First-principles data

Compound; Symmetry; System; Theory; Remark; V/N [Å³ per atom]; experiment
Cd3Be5S4Se4; P3m1; pressure: 12 GPa; r²SCAN; -; 17.1; -
CaNiN; P4/mmm; +1.6% uniaxial strain along [001]; r²SCAN; -; 15.0; unstrained CaNiN (P42/mmc): volume 14.98 Å³/atom (diffraction)
Sn3O4; P21/c; under biaxial strain of +3% in the (100) plane; r2SCAN+rVV10; -; 16.8; -
Fe4CoIn2; R-3m; ε_[0001] = -1.5%, uniaxial; PET-OMat-S (machine-learned potential); -; 13.9; -
Cu7Pb; I4/mmm; -; HISS; doubtful: it relaxed to a cell whose proportions differ from the given one's by over 8%; 13.6; -
delafossite CuAlO2; R-3m; -; r²SCAN; -; 9.9; volume 10.04 Å³/atom (diffraction)
Hf3Co4Ge4; Immm; -; GGA-PBEsol; -; 14.3; -
Mo2CrRuN4; P3m1; ordered P3m1 structure with 4% unlike-atom pairs; GGA-PBEsol; -; 9.4; -
V6MnCo; Cmmm; under biaxial strain of +1.5% in the (010) plane; r²SCAN; -; 12.5; -
Ag2In4BiSbTe4; C222; -; HSE; -; 35.0; -
PdNiGe2; P21/m; pressure: 6 GPa; SevenNet-0 (machine-learned potential); -; 14.5; -
Ni7Sn; Fm-3m; pressure: 1.5 GPa; MACE-MPA-0 (machine-learned potential); -; 11.8; -
Ru2Co3Ga; Cmmm; -; GGA-PBEsol; -; 11.9; -
RePd5; Cmmm; -; HSE; -; 14.7; -
AuLi2; I41/amd; -; MS-PBEl; -; 15.3; -
Mn2NiPdAl4; Pmmm; under biaxial strain of +4.5% in the (001) plane; GGA-PBEsol; -; 13.5; -